DFT results

formula, symmetry, case, functional, remark, result, observed
HfSnO₄, P4̄m2, -, PBE, -, lattice constant a 3.594 Å; lattice constant c 5.404 Å; density 8.591 g/cm³; mean distance to the nearest neighbour 2.050 Å, -
TaNbO5, P2/m, +1% biaxial strain in the (100) plane, r²SCAN, -, lattice constant a 6.175 Å; lattice constant b 3.825 Å; lattice constant c 7.414 Å; density 6.710 g/cm³; mean distance to the nearest neighbour 1.960 Å; shortest distance from O to its first shell of neighbours 1.920 Å, -
WMoIrAg, Pmm2, -, LDA, -, lattice constant a 2.738 Å; lattice constant b 4.445 Å; lattice constant c 4.890 Å; density 16.18 g/cm³; mean distance to the nearest neighbour 2.736 Å, -
NaLi₂F₃, P2₁/m, -, PBEsol, doubtful, lattice constant a 5.355 Å, -
ZrTi₂Nb₂N₅, R3m, -, r²SCAN, -, lattice constant a 3.087 Å; lattice constant c 38.22 Å; density 6.992 g/cm³; mean distance to the nearest neighbour 2.175 Å; shortest distance from Zr to its first shell of neighbours 2.249 Å; longest distance from Zr to its first shell of neighbours 2.252 Å, -
Cd₂AsI, P6̄m2, P = 0.5 GPa, r²SCAN, -, lattice constant a 4.150 Å; lattice constant c 7.277 Å; density 6.527 g/cm³; mean distance to the nearest neighbour 2.911 Å; shortest distance from I to its first shell of neighbours 3.249 Å; longest distance from I to its first shell of neighbours 3.249 Å, -
HfTi₃Si₈, C222, -, PBE, -, lattice constant a 4.871 Å; lattice constant b 8.664 Å; lattice constant c 8.371 Å; density 5.140 g/cm³; mean distance to the nearest neighbour 2.569 Å, -
NbPBr, P6̄m2, -, PBE+D3(BJ), -, lattice constant a 3.265 Å; lattice constant c 12.58 Å; density 5.826 g/cm³; mean distance to the nearest neighbour 2.584 Å, -
CaHfAg₂Sn₄, P4/mmm, -1% uniaxial strain parallel to [110], PBEsol, -, lattice constant a 4.516 Å; lattice constant c 8.568 Å; density 8.641 g/cm³; mean distance to the nearest neighbour 3.076 Å; shortest distance from Ag to its first shell of neighbours 3.044 Å; longest distance from Ag to its first shell of neighbours 3.212 Å, -
LiAu₂Sb₂, I4/mmm, -, PBE, -, lattice constant a 4.637 Å; density 8.317 g/cm³; mean distance to the nearest neighbour 2.953 Å; shortest distance from Au to its first shell of neighbours 2.797 Å; longest distance from Au to its first shell of neighbours 2.797 Å, -
Sr₂HfMnO₆, P4/mmm, -, PBEsol, not the ground state, lattice constant a 3.988 Å; lattice constant c 7.795 Å; density 6.758 g/cm³; mean distance to the nearest neighbour 2.087 Å; shortest distance from O to its first shell of neighbours 1.834 Å; longest distance from O to its first shell of neighbours 2.063 Å, -
scheelite-type HfGeO₄, -, -, PBE, -, lattice constant a 4.900 Å; lattice constant c 10.64 Å; density 8.194 g/cm³; mean distance to the nearest neighbour 1.853 Å; shortest distance from Hf to its first shell of neighbours 2.141 Å; longest distance from Hf to its first shell of neighbours 2.283 Å, "a = 4.849 Å (scheelite, X-ray diffraction)"
PbCdSe₂, R3m, -, PBE, -, lattice constant a 4.436 Å; lattice constant c 24.55 Å; density 5.686 g/cm³; mean distance to the nearest neighbour 2.762 Å, -
GePbCSn, P3m1, P = 4 GPa, rev-vdW-DF2, -, lattice constant a 3.549 Å; lattice constant c 15.85 Å; density 7.886 g/cm³; mean distance to the nearest neighbour 2.418 Å; shortest distance from C to its first shell of neighbours 2.127 Å; longest distance from C to its first shell of neighbours 2.247 Å, -
In₄PAsSb₂, I4̄, -, LDA, -, lattice constant a 6.205 Å; lattice constant c 12.33 Å; density 5.658 g/cm³; mean distance to the nearest neighbour 2.616 Å, -
Pb₅Zr₃Ti₂O₁₅, R3m, ε_biax = -2.4% in the (0001) plane, PBE, -, lattice constant a 5.673 Å; lattice constant c 36.95 Å; density 7.961 g/cm³; mean distance to the nearest neighbour 2.071 Å; shortest distance from O to its first shell of neighbours 1.870 Å; longest distance from O to its first shell of neighbours 2.481 Å, -
RbMn₃VO₉, P6̄c2, -, PBE+U, -, lattice constant a 7.305 Å; lattice constant c 9.897 Å, -
HfTiMo₂C₄, C2/m, -2% uniaxial strain parallel to [010], r²SCAN, -, lattice constant a 10.45 Å; lattice constant b 3.032 Å; lattice constant c 5.461 Å; density 9.083 g/cm³; mean distance to the nearest neighbour 2.149 Å; shortest distance from C to its first shell of neighbours 2.118 Å, -
Si₆CGe₅, P3m1, ε_biax = -3% in the (0001) plane, PBEsol, -, lattice constant a 3.691 Å; lattice constant c 18.98 Å; density 4.032 g/cm³; mean distance to the nearest neighbour 2.242 Å; shortest distance from Si to its first shell of neighbours 1.901 Å; longest distance from Si to its first shell of neighbours 2.389 Å, -
HfZr3O8, P1, -, PBE, -, lattice constant a 5.179 Å; lattice constant b 5.231 Å; lattice constant c 5.365 Å; density 6.723 g/cm³; mean distance to the nearest neighbour 2.091 Å; shortest distance from Zr to its first shell of neighbours 2.057 Å, -
pyrargyrite Ag3SbS3, R3c, -, PBEsol, -, lattice constant a 10.64 Å; lattice constant c 9.116 Å; density 6.038 g/cm³; mean distance to the nearest neighbour 2.418 Å; shortest distance from Sb to its first shell of neighbours 2.503 Å; longest distance from Sb to its first shell of neighbours 2.503 Å, "a = 11.052, c = 8.718 Å (299 K, powder XRD), density 5.85 g/cm³ (pyrargyrite, pure mineral)"
TiSnSe4, -, sheet, PBEsol, -, lattice constant a 3.578 Å; lattice constant b 6.522 Å; mean distance to the nearest neighbour 2.583 Å; height between the outermost atoms 3.149 Å, -
zinc-blende SnGe, -, -, LDA, -, lattice constant a 6.057 Å; density 5.718 g/cm³; mean distance to the nearest neighbour 2.623 Å; shortest distance from Sn to another atom 2.623 Å, -
BaZrS₃, P6₃/mmc, -, PBE, -, lattice constant a 6.915 Å; lattice constant c 6.254 Å; density 4.164 g/cm³; mean distance to the nearest neighbour 2.742 Å, -